Q: What does DFT-PBEsol give for rhombohedral CdGa4Sb4Se (R3m) (remark: without LO-TO splitting)?
A: The top zone-centre optical mode is 237 cm⁻¹.

Q: What does r2SCAN+D3(BJ) give for orthorhombic YInO3 (yttrium indium oxide) (Pnma) (-1.6% biaxial strain in the (010) plane)?
A: The elastic strain energy is 5.475 meV atom⁻¹ and the avg. in-plane stress (+ = tension) is -4.300 GPa.

Task: estimate the PET-OMat-S (machine-learned potential) result for trigonal Zn6S5Te (P3m1).
Answer: enthalpy of formation -0.72 eV/atom

Task: estimate the DFT-r2SCAN result for HfTiN (P3m1).
Answer: lowest q = 0 optical phonon frequency ν_opt (minus sign if imaginary) 167.8 cm⁻¹

Q: What does HSE03 give for tetragonal hafnium titanium bismuth antimonide Hf2Ti2BiSb (I4mm)?
A: The density of states within about 0.4 eV of the Fermi energy is 0.535 states/eV per atom.

Q: What does TASK give for MgHfN2 (R-3m)?
A: The calculated minimum vertical band gap is 3.349 eV.

Task: estimate the HSE03 result for tetragonal Sn2CuIn intermetallic (P4/mmm) (remark: without LO-TO splitting).
Answer: top zone-centre optical mode 132 cm⁻¹

Task: estimate the DFT-r2SCAN result for tetragonal Sr4PtAu intermetallic (P4/mmm).
Answer: density of states within about 0.2 eV of the Fermi energy 0.616 states/eV per atom

Task: estimate the WC result for tetragonal strontium calcium indium nitride Sr2CaInN (P4/mmm) (remark: without LO-TO splitting).
Answer: top zone-centre optical mode 289 cm⁻¹

Q: What does DFT (LDA) give for L12 NbRu3 (Pm-3m)?
A: The lowest q = 0 optical phonon frequency ν_opt (minus sign if imaginary) is 144.8 cm⁻¹.

Task: estimate the vdW-DF2 result for tetragonal Al4AsSb3 (I-42m) (remark: without LO-TO splitting).
Answer: top zone-centre optical mode 323 cm⁻¹

Q: What does r2SCAN+rVV10 give for triclinic W2SSe3 (P-1)?
A: The lowest q = 0 optical phonon frequency ν_opt (minus sign if imaginary) is 105.7 cm⁻¹.

Q: What does DFT-r2SCAN give for orthorhombic scandium telluride Sc3Te (Cmcm)?
A: The mean atomic volume is 23.8 Å³/atom.

Task: estimate the DFT-r2SCAN result for tetragonal scandium aluminum nitride ScAlN2 (P4/mmm) (+3.6% biaxial strain in the (001) plane, other dimensions held).
Answer: calculated band gap 1.25 eV

Q: What does rev-vdW-DF2 give for rhombohedral Sn4SSe3 (R-3m) (remark: doubtful: it includes the strain energy of another functional's geometry)?
A: The enthalpy of formation is -0.49 eV/atom.

Task: estimate the DFT-HSE06 result for L12 Fe3Ga (Pm-3m).
Answer: calculated band gap 0.00 eV

Q: What does DFT-r2SCAN give for Ca3LaFe4C4 (I4mm)?
A: The lowest q = 0 optical phonon frequency ν_opt (minus sign if imaginary) is 87.56 cm⁻¹.

Task: estimate the DFT-r2SCAN result for cubic zirconium niobium carbide ZrNb3C4 (Pm-3m) (remark: without LO-TO splitting).
Answer: top zone-centre optical mode 646 cm⁻¹

Task: estimate the DFT-r2SCAN result for hexagonal TiSe (titanium monoselenide) (P-6m2).
Answer: mean atomic volume 17.1 Å³/atom
In the lab, TiSe (P63/mmc) shows a volume of 17.06 Å³/atom (diffraction).

Q: What does r2SCAN+rVV10 give for ZnTl2SnP4 (I-42m) (remark: doubtful: the gap is so narrow that the bands may be inverted)?
A: The directional harmonic mean hole mass ⟨1/mh*⟩⁻¹ is 0.047 m₀.

Task: estimate the DFT-r2SCAN result for double perovskite Sr2AlTaO6 (Fm-3m) (at 5 GPa).
Answer: calculated band gap 4.15 eV

Q: What does PET-MAD-S 1.6 (machine-learned potential) give for BaZnCuSi (R3m) (remark: without LO-TO splitting)?
A: The top zone-centre optical mode is 300 cm⁻¹.

Task: estimate the DFT-r2SCAN result for orthorhombic PbSi3CGe3 (Amm2) (+0.75% biaxial strain in the (010) plane).
Answer: mean atomic volume 19.4 Å³/atom

Task: estimate the PET-OMAD-S (machine-learned potential) result for orthorhombic Cs2Rb2Br3I (Cmmm).
Answer: enthalpy of formation -1.80 eV/atom